DFT results

- cesium erbium selenide (CsErSe2) [R-3m, rhombohedral]: DFT-HSE06 max. atomic spin moment m_s 2.966 μ_B
- GdSiO [C2/m, monoclinic]: DFT-PBEsol max. atomic spin moment m_s 6.724 μ_B
- UCu2Si2 [I4/mmm]: HSE12 max. atomic spin moment m_s 2.536 μ_B; vs observed: ordered moment 2 μB (for U, neutron powder diffraction)
- chromium aluminum fluoride (CrAlF6) [P4/mmm, tetragonal], 120° spiral spin structure: DFT-r2SCAN max. atomic spin moment m_s 2.344 μ_B, total energy with respect to the solution started from parallel spins -25.49 meV per Cr atom
- iron cobalt oxide (FeCoO4) [Imm2, orthorhombic]: DFT-HSE06 max. atomic spin moment m_s 1.794 μ_B
- magnesium vanadium oxide (MgV5O12) [C2, monoclinic]: HSE12s max. atomic spin moment m_s 2.305 μ_B
- NiSr3N2O [P4/mmm, tetragonal], (001) biaxial strain, ε = +1.5%: DFT-PBEsol max. atomic spin moment m_s 0.933 μ_B, strain energy per atom 3.847 meV atom⁻¹, direction-averaged in-plane stress σ_ip (positive for tension) 2.371 GPa
- barium strontium chromium oxide (Ba3Sr3Cr5O15) [P1, triclinic]: DFT-r2SCAN max. atomic spin moment m_s 2.770 μ_B